Computed values

CdZnSe2 in P3m1, (0001) in-plane biaxial strain of -3.6% / hybrid DFT (HSE06) / calculated band gap 1.34 eV [lab value: unstrained CdZnSe2 (alloy, F-43m): band gap = 2.1 eV (experimental value quoted from Adachi's 2009 compilation)]
Sr3In2O5Te in P4/mmm / DFT-LDA / DOS near EF (about ±0.4 eV) 0.079 states/eV per atom
Ti2PtNiSi2 in R3m, +2.4% uniaxial strain along [11-20], other dimensions held / hybrid DFT (HSE06) / calculated direct band gap 1.739 eV / median optical transition energy E_med 3.429 eV
Si3GeC6 in Cm, +2.4% strain applied along the [100] axis / hybrid DFT (HSE06) / calculated band gap 1.11 eV